Calculated properties

WMoSe4 in P-6m2, -1.2% biaxial strain in the (0001) plane
functional: PET-MAD-S 1.6+D3(BJ) (machine-learned potential)
volume: 20.3 Å³/atom

PdCo2Pt3Ni2 in No. 99
functional: PBE
net magnetic moment: 0.82 μB/atom

dolomite-type BaB2TiO6, +3% [0001] uniaxial strain
functional: PBEsol
static dielectric constant: 17.7
experiment: unstrained BaB2TiO6 (R-3): static permittivity 11.5 (ceramic, microwave frequency)

ScPbSbBr2 in No. 187
functional: rVV10
lowest optical phonon at the zone centre (negative if imaginary): -89.55 cm⁻¹

TiZr2Ta5Si4 in No. 35, -2% [010] uniaxial strain
functional: PBEsol
density of states within about 0.4 eV of the Fermi level: 0.583 states/eV per atom
energy relative to the unstrained cell: 6.208 meV/atom
uniaxial stress, positive in tension: -6.252 GPa

hcp scandium, P = 1.5 GPa
functional: revPBE
density of states within about 0.2 eV of the Fermi level: 2.013 states/eV per atom
mean Fermi velocity: 2.294 10⁵ m/s

tetragonal WO3 in P4/ncc
functional: PBEsol
remark: doubtful
mean electron effective mass: 0.26 m_e
experiment: WO3 (P21/c): electron mass 0.9 m_e (298 K, approximate value)

ordered Sc0.5Al0.5N in No. 227
functional: PBEsol
volume: 9.7 Å³/atom

TaNb5AsP5 in No. 8, (010) in-plane biaxial strain of +1.5%
functional: PBEsol
longest distance from Nb to its first shell of neighbours: 2.617 Å
strain normal to the (010) plane: -1.219 %

fcc gold, P = 8 GPa
functional: PBEsol
volume: 16.3 Å³/atom
experiment: Au (Fm-3m) at ambient pressure: volume 16.96 Å³/atom (diffraction)

α2-trititanium aluminide, (0001) in-plane biaxial strain of -0.75%
functional: MACE-MPA-0 (machine-learned potential)
remark: without LO-TO splitting
highest zone-center phonon frequency: 269 cm-1

AlCd2 in No. 139, using the AlAu2 cell parameters
functional: r²SCAN
lowest optical phonon at the zone centre (negative if imaginary): 144.7 cm⁻¹